Calculated properties

Q: What does r2SCAN give for SnHfO4 in Pmn21?
A: The softest optical mode frequency at q = 0 (negative if unstable) is 88.07 cm^-1 and the κl,avg (300 K) is 22.55 W/(m·K).

Task: estimate the r2SCAN result for TiGeO4 in F-43m.
Answer: ω_max(Γ) of the simulation cell 1051 cm^-1

Task: estimate the rVV10 result for Hf2SnS3Se3 in P3m1 (-1.5% biaxial strain in the (0001) plane) (remark: without LO-TO splitting).
Answer: highest optical phonon frequency at Γ 334 cm^-1

Task: estimate the PET-OMAD-S (machine-learned potential) result for orthorhombic BaSe3 in Cmcm.
Answer: K0 20 GPa

Q: What does PET-OMat-S (machine-learned potential) give for tetragonal HfPd6Cd in P4/mmm?
A: The average volume per atom is 16.3 Å³/atom.

Task: estimate the r2SCAN result for monoclinic LuInSi2O7 in C2.
Answer: directional harmonic mean hole mass ⟨1/mh*⟩⁻¹ 2.984 m_0, arithmetic mean of the Voigt and Reuss shear moduli 66.75 GPa, VRH Young's modulus 176.0 GPa, ω_max(Γ) of the simulation cell 1119 cm^-1, alloy formation enthalpy from the C2/m parent compounds In2Si2O7 and Lu2Si2O7 5.422 meV per atom and polycrystalline Poisson's ratio ν (Hill average) 0.318

Q: What does r2SCAN give for sinoite (Si2N2O)?
A: The average volume per atom is 11.9 Å³/atom.
Experimentally, it has a volume of 11.82 Å³/atom (diffraction).

Task: estimate the PBEsol result for cubic PdCu4Sb in F-43m (at a pressure of 12 GPa).
Answer: softest optical mode frequency at q = 0 (negative if unstable) 47.29 cm^-1

Q: What does M08-HX give for CdZn4Se4Te in R3m (-1.6% biaxial strain in the (11-20) plane)?
A: The computed minimum direct band gap is 3.211 eV.

Task: estimate the AM05 result for cubic La2GaGe in Fm-3m.
Answer: E_f -0.59 eV/atom

Q: What does r2SCAN give for tetragonal BaZrPt in P4/nmm?
A: The ab-plane electron-phonon resistivity at room temperature is 34.05 μΩ-cm, the c-axis resistivity due to electron-phonon scattering at room temperature is 64.48 μΩ-cm, the electron-phonon interaction constant lambda is 0.464 and the electronic mean free path at room temperature is 4.063 nm.

Q: What does MACE-MPA-0 (machine-learned potential) give for orthorhombic YAg2GaSi in Cmcm?
A: The arithmetic mean of the Voigt and Reuss shear moduli is 37.37 GPa, the VRH Young's modulus is 97.21 GPa, the ω_max(Γ) of the simulation cell is 331.0 cm^-1, the alloy formation enthalpy from the I4/mmm parent compounds YAg2Si2 and YAg2Ga2 is 0.551 meV per atom, the polycrystalline Poisson's ratio ν (Hill average) is 0.300 and the longitudinal wave velocity of the polycrystalline aggregate is 4.359 km/s.

Task: estimate the r2SCAN+rVV10 result for monoclinic ordered Sn0.25Ge0.75Se0.25Te0.75 in Pm ((001) plane strained biaxially by -1.5%).
Answer: out-of-plane strain ε⊥ for the (001) orientation 0.595 %

Task: estimate the HSE06 result for cubic Na2HgTe in Fm-3m.
Answer: computed minimum direct band gap 1.202 eV

Task: estimate the r2SCAN result for monoclinic SrCaYAgSe4 in P2/m ((001) plane strained biaxially by +1.6%).
Answer: average volume per atom 26.8 Å³/atom

Q: What does LDA give for orthorhombic CoNi5 in Cmmm?
A: The N(E) within ~0.2 eV of EF is 1.441 states/eV per atom, the near-EF spin polarization is -77.79 % and the maximum atom-resolved spin moment is 1.658 μB.